Q: What does r2SCAN+D3(BJ) give for Hf2Zr2NbS10 (P3m1) (at 2 GPa)?
A: The density of electronic states g(E) within roughly 0.4 eV on either side of the Fermi level is 0.195 states/eV per atom.

Q: What does GGA-PBEsol give for orthorhombic TaMnIr2 (Pmmm) (pressure: 2 GPa) (remark: not the ground state)?
A: The density of electronic states g(E) within roughly 0.4 eV on either side of the Fermi level is 0.819 states/eV per atom and the largest local magnetic moment (spin contribution) is 1.989 μB.

Experimentally, Cr2Se3 (R-3) has an ordered moment of 2.6 μB (for Cr, 6.5 K, quoted from the magnetic structure study of Adachi et al.).
Q: What does vdW-DF2 give for trigonal Cr2Se3 (P-31c)?
A: The density of electronic states g(E) within roughly 0.4 eV on either side of the Fermi level is 0.282 states/eV per atom, the spin polarisation of the electronic states near the Fermi level is 78.82 % and the largest local magnetic moment (spin contribution) is 2.998 μB.

Q: What does r2SCAN+SOC give for Y4Ir7Pb6 (Im-3m)?
A: The density of electronic states g(E) within roughly 0.4 eV on either side of the Fermi level is 0.394 states/eV per atom.

Task: estimate the GGA-PBEsol result for monoclinic TaNb2Co2Al7 (Cm) (uniaxially strained by -0.75% along [010]).
Answer: density of electronic states g(E) within roughly 0.4 eV on either side of the Fermi level 0.663 states/eV per atom, strain-induced change in total energy 0.853 meV atom⁻¹ and σ (uniaxial, tension positive) -2.286 GPa

Q: What does r²SCAN give for rhombohedral TaTi3V6W2 (R-3m) (R-3m ordering, 38% unlike pairs)?
A: The density of electronic states g(E) within roughly 0.4 eV on either side of the Fermi level is 1.508 states/eV per atom and the relative energy vs. R3m ordering is -0.858 meV atom⁻¹.

Q: What does BEEF-vdW give for Ti2TaMoCo12 (Fmm2) (at 2.5 GPa)?
A: The density of electronic states g(E) within roughly 0.4 eV on either side of the Fermi level is 1.198 states/eV per atom, the spin polarisation of the electronic states near the Fermi level is -29.13 % and the largest local magnetic moment (spin contribution) is 0.830 μB.

Q: What does HSE give for monoclinic Cu2Sn2Te3 (P21/c) (pressure: 2 GPa)?
A: The density of electronic states g(E) within roughly 0.4 eV on either side of the Fermi level is 0.193 states/eV per atom.

Task: estimate the HSE result for tetragonal Ca5Pt2Sn (I4/mcm) (keeping the Sr5Pt2Sn lattice).
Answer: density of electronic states g(E) within roughly 0.4 eV on either side of the Fermi level 0.427 states/eV per atom

Task: estimate the optB88-vdW result for orthorhombic BaMgAu2Zn (F222) (F222-ordered).
Answer: density of electronic states g(E) within roughly 0.4 eV on either side of the Fermi level 0.451 states/eV per atom

Task: estimate the r²SCAN result for W3VMn8 (P3m1) (+2.4% biaxial strain in the (0001) plane).
Answer: density of electronic states g(E) within roughly 0.4 eV on either side of the Fermi level 1.318 states/eV per atom, strain-induced change in total energy 20.56 meV atom⁻¹ and mean in-plane stress σ_∥ (positive = tensile) 11.32 GPa

Task: estimate the r2SCAN+rVV10 result for Nb4WSe10 (R3m).
Answer: density of electronic states g(E) within roughly 0.4 eV on either side of the Fermi level 0.579 states/eV per atom

Q: What does r²SCAN give for RuO3 (R-3c)?
A: The density of electronic states g(E) within roughly 0.4 eV on either side of the Fermi level is 0.703 states/eV per atom.

Task: estimate the HSE result for hexagonal HfNi6Ge6 (P6/mmm).
Answer: density of electronic states g(E) within roughly 0.4 eV on either side of the Fermi level 0.388 states/eV per atom, Voigt–Reuss–Hill shear modulus 63.86 GPa, VRH Young's modulus 170.0 GPa, elastic constant C11 222.9 GPa, elastic constant C12 134.1 GPa and elastic constant C13 104.8 GPa

Q: What does GGA-PBEsol give for tetragonal Ca3Cr2O7 (I4/mmm) (remark: not the ground state)?
A: The density of electronic states g(E) within roughly 0.4 eV on either side of the Fermi level is 0.420 states/eV per atom, the spin polarisation of the electronic states near the Fermi level is 82.76 %, the Voigt–Reuss–Hill shear modulus is 83.54 GPa, the VRH Young's modulus is 215.7 GPa, the elastic constant C11 is 269.3 GPa and the elastic constant C12 is 147.7 GPa.

Task: estimate the HSE03 result for tetragonal RuFeCoGa (P-42m).
Answer: density of electronic states g(E) within roughly 0.4 eV on either side of the Fermi level 0.364 states/eV per atom, spin polarisation of the electronic states near the Fermi level -19.73 % and largest local magnetic moment (spin contribution) 3.318 μB